DFT results

PSN (Pmm2, #25)
functional: LDA
density: 8.128 g/cm³
mean distance to the nearest neighbour: 2.029 Å
lattice constant a: 3.977 Å
lattice constant b: 8.003 Å
lattice constant c: 4.160 Å
mean distance from the Sc site to its 5 nearest neighbours: 2.043 Å

α-quartz silicon(IV) oxide (P3_221, #154), at p = 4.5 GPa
functional: revPBE
theoretical smallest direct gap: 6.617 eV
experiment: SiO2 (P42/mnm) at ambient pressure: optical gap = 8.75 eV (single crystal, 290 K, optical absorption threshold)

CaCu5-type lanthanum pentanickel (P6/mmm, #191), (0001) biaxial strain, ε = -1%
functional: GGA-PBEsol
strain normal to the (0001) plane: 0.726 %

BaAuInAs2 (P3m1, #156)
functional: optB88-vdW
remark: doubtful
elastic constant C44: 8.34 GPa
Poisson's ratio (Hill average): 0.362
longitudinal speed of sound in a polycrystal: 3.080 km/s
transverse speed of sound in a polycrystal: 1.432 km/s
elastic Debye temperature: 156.2 K